DFT results

ordered Zn₀.₂Cd₀.₈S₀.₄Se₀.₆ (#160) (-1% biaxial strain in the (0001) plane) was studied in r2SCAN, where its energy difference ΔE with respect to the unstrained lattice equals 1.479 meV atom⁻¹ and its half-trace of the in-plane stress tensor (compression negative) equals -0.915 GPa.
Within PET-OMAD-S (machine-learned potential), RhSn₂ (#225) is found to have a volume of 21 A^3/atom. In the lab, RhSn2 (I4/mcm) shows a volume of 19.25 Å³/atom (diffraction).
Ta₄Mo (#166) (+0.75% uniaxial strain along [11-20]) was studied in r2SCAN, where its volume equals 18 A^3/atom.
Within r2SCAN, Ba2CaWO6 (C2/m) (+2% uniaxial strain along [001]) (remark: without LO-TO splitting) is found to have a maximum zone-center phonon frequency (no LO-TO splitting) of 821 1/cm. As measured, unstrained Ba2CaWO6 (I4/m) has a highest zone-centre phonon of 834 cm⁻¹ (powder, Raman).
Within sX-LDA, 2H-SnS₂ (#164) is found to have a theoretical E_g^dir of 2.453 eV. When it is measured, the smallest direct gap is 2.88 eV (CdI2 type, single crystal, forbidden direct transitions, optical absorption).
Within HSE06, Sc₂SbBi (#194) (+0.5% biaxial strain in the (0001) plane) is found to have a lowest zone-center optical phonon frequency (negative if imaginary) of 57.49 1/cm.
Pb₄CdSTe₄ (#166) (+1.6% biaxial strain in the (0001) plane) was studied in r2SCAN, where its energy difference ΔE with respect to the unstrained lattice equals 3.372 meV atom⁻¹ and its half-trace of the in-plane stress tensor (compression negative) equals 1.050 GPa.
Within PBEsol+DMFT, Ta₄ZrVN₆ (#174) (on the lattice of Ta4NbVN6) is found to have a theoretical bandgap of 0.0 eV.
InSnSb2 (R-3m) was studied in LAK, where its heat of formation equals 0.1 eV per atom.
Within evGW0@r2SCAN, BaSr2HfSn2O9 (P3m1) is found to have a theoretical E_g^dir of 5.481 eV.
NiCuSb2 (P-3m1) was studied in HSEsol, where its volume equals 18 A^3/atom. Experimentally, it has a volume of 18.26 Å³/atom (diffraction).
Within HSE06, Sc₂NiSb (#38) (remark: without LO-TO splitting) is found to have a maximum zone-center phonon frequency (no LO-TO splitting) of 246 1/cm.
Hf₂SiN (#194) was studied in r2SCAN, where its heat of formation equals -1.2 eV per atom.
Within r2SCAN+rVV10, WCr₂ (#227) is found to have a DOS near E_F (about ±0.2 eV) of 1.331 states/eV per atom.
TiV₆Ga (#38) was studied in PET-OMat-S (machine-learned potential), where its arithmetic mean of the Voigt and Reuss shear moduli equals 33.31 GPa, its E_Hill equals 93.08 GPa, its Hill-averaged Poisson ratio equals 0.397, its v_L (polycrystal) equals 5.583 km/s, its v_t (polycrystal) equals 2.308 km/s and its θ_D from the mean sound velocity equals 322.2 K.
Within PBEsol, Ba2Cu2CoO2S2 (I4/mmm) (at 12 GPa) is found to have a volume of 15 A^3/atom.